Computed values

When monoclinic FeCr₂S₄ (C2/m) is calculated with DFT-r2SCAN, the ΔE_f is -0.9 eV per atom. Experimentally, FeCr2S4 (Fd-3m) has a formation enthalpy of -488 kJ/mol (at 298 K, by galvanic cell measurements).
We ran DFT-r2SCAN on monoclinic V₂CH₂ (C2/m) and found that its ΔE_f is -0.3 eV per atom.
We ran DFT-r2SCAN on K8Sn4(AsO3)(AsO4)7 (P3) (no spin) and found that its ΔE_f is -1.7 eV per atom.
We ran r2SCAN+rVV10 on K12Zn6OTe11 (Cm) and found that its ΔE_f is -1.1 eV per atom.
We ran DFT-r2SCAN on Si2BP (I-42d) and found that its ΔE_f is -0.2 eV per atom.
We ran r2SCAN+U on monoclinic Al₃VO₆ (P2/c) and found that its ΔE_f is -3.2 eV per atom.
When trigonal Zn₁₅SnS₁₆ (P3m1) is calculated with r2SCANh, the ΔE_f is -0.9 eV per atom.
We ran r2SCAN+rVV10 on monoclinic B₂C₁₇N₅ (Cm) and found that its ΔE_f is -0.1 eV per atom.
When orthorhombic Li₄BaZn (Pmmm) is calculated with DFT-r2SCAN, the ΔE_f is 0.0 eV per atom.
When monoclinic Li₃Mg₂FeO₆ (C2/m) is calculated with r2SCAN+U, the ΔE_f is -2.2 eV per atom.
When trirutile Ta₂VO₆ is calculated with DFT-HSE06, the ΔE_f is -2.9 eV per atom.
When triclinic Mg₇Ni₄V₄O₁₇ (P1̄) is calculated with DFT-HSE06, the ΔE_f is -2.4 eV per atom.
When tetragonal KSr₂HfTi₂ON₅ (P4/nmm) is calculated with DFT-r2SCAN, the ΔE_f is -1.8 eV per atom.
When tetragonal NiGeTeO₆ (P4₂nm) is calculated with DFT-HSE06, the ΔE_f is -1.3 eV per atom.
When monoclinic CsSc₈Si₂Te₈ (P2/m) is calculated with r2SCAN+rVV10, the ΔE_f is -1.3 eV per atom.
We ran r2SCAN+rVV10 on chalcopyrite MgSiAs2 (I-42d) and found that its ΔE_f is -0.4 eV per atom.
When orthorhombic ordered Mg₀.₂₅Cd₀.₂₅Zn₀.₅S (Pmm2) is calculated with DFT-r2SCAN, the ΔE_f is -1.1 eV per atom.
When tetragonal ZrGaAl₂ (I4/mmm) is calculated with DFT-r2SCAN, the ΔE_f is -0.5 eV per atom.
When monoclinic LaSCl (P2₁/c) is calculated with r2SCAN+rVV10, the ΔE_f is -2.7 eV per atom.
We ran r2SCAN+D3 on triclinic BiSc₄IrSb₄I₃₀ (P1) and found that its ΔE_f is -0.8 eV per atom.
When orthorhombic Ni₄SiO₆ (Pmma) is calculated with r2SCAN+U, the ΔE_f is -1.7 eV per atom.
We ran r2SCAN+rVV10 on monoclinic Rb₄Sn₂Te₇ (C2) and found that its ΔE_f is -0.8 eV per atom.
We ran r2SCAN+rVV10 on tetragonal ordered CdSn₀.₅Ge₀.₅N₂ (I4̄2m) and found that its ΔE_f is 0.0 eV per atom.
When Ag12Mo4O17 (P2/m) is calculated with r2SCAN+U, the ΔE_f is -1.0 eV per atom.
When triclinic ordered BSe₀.₅S₀.₅ (P1̄) is calculated with DFT-HSE06, the ΔE_f is -0.4 eV per atom.
When 4H-GaAs (P6₃mc) is calculated with DFT-r2SCAN, the ΔE_f is -0.4 eV per atom. As measured, GaAs (F-43m) has a formation enthalpy of -71 kJ/mol (298 K).
We ran DFT-r2SCAN on monoclinic Nb₉Rh₂₆Pd₉ (Cm) and found that its ΔE_f is -0.5 eV per atom.
When GdYFeSc3O6(O2)3 (P1) is calculated with DFT-r2SCAN, the ΔE_f is -2.8 eV per atom.
We ran DFT-HSE06 on orthorhombic Mn₅Sc₂O₈ (Cmmm) and found that its ΔE_f is -2.4 eV per atom.
We ran r2SCAN+U on triclinic Ba₄Mn₄(P₂NO₆)(P₂O₇)₃ (P1) and found that its ΔE_f is -2.7 eV per atom.
We ran DFT-r2SCAN on orthorhombic ordered Cd₀.₇₅Zn₀.₂₅O (Pmn2₁) and found that its ΔE_f is -1.3 eV per atom.
We ran r2SCAN+rVV10 on Rh2Si3Te3 (Pc) and found that its ΔE_f is -0.3 eV per atom.